DFT results

Formula & Symmetry & measured & Method & Result \\
\hline
monoclinic La$_{2}$NbO$_{4}$ & Cm & - & r²SCAN & volume 15.5 Å^3/atom \\
hexagonal Sr$_{2}$YF$_{7}$ & P6$_{3}$/mmc & - & r²SCAN & calculated density 4.47 g/cm^3; formation energy with respect to competing phases 127 meV per atom; atomization energy per atom 5.62 eV atom⁻¹ \\
monoclinic WMo2MnC2 & Pc, #7 & - & r²SCAN & calculated density 10.43 g/cm^3; atomization energy per atom 6.35 eV atom⁻¹; DOS at E$_{F}$ 0.411 per eV per atom \\
rhombohedral Fe$_{3}$PtAl$_{3}$Si & R3 & - & r²SCAN & volume 12.9 Å^3/atom \\
Cr2RuSb6 & I4/mcm & - & r2SCAN+rVV10 & formation energy 0.04 eV atom⁻¹ \\
orthorhombic SrYPd$_{2}$Bi$_{3}$ & Pmm2 & - & r²SCAN & formation energy -0.80 eV atom⁻¹ \\
SrI2Br4 & I41/a & - & an optimally tuned hybrid (PBE-based) & tuned short-range Hartree–Fock exchange fraction 46.5 %; Wannier spread Ω of the orbital used for tuning 2.10 Å² \\
orthorhombic BaMn$_{2}$O$_{3}$ & Fdd2 & BaMn2O3 (Immm): volume 14.23 Å³/atom (diffraction) & r²SCAN & volume 15.3 Å^3/atom \\